DFT results

At the LC-ωPBE level, monoclinic Ag$_2$In$_2$GeSe$_6$ [Cc] (structure relaxed with r2SCAN+rVV10) shows a calculated smallest valence-to-conduction band separation at the same k-point of 5.94 eV. Experimentally, Ag2In2GeSe6 (Cc) has a band gap of 1.55 eV (300 K, optical absorption edge).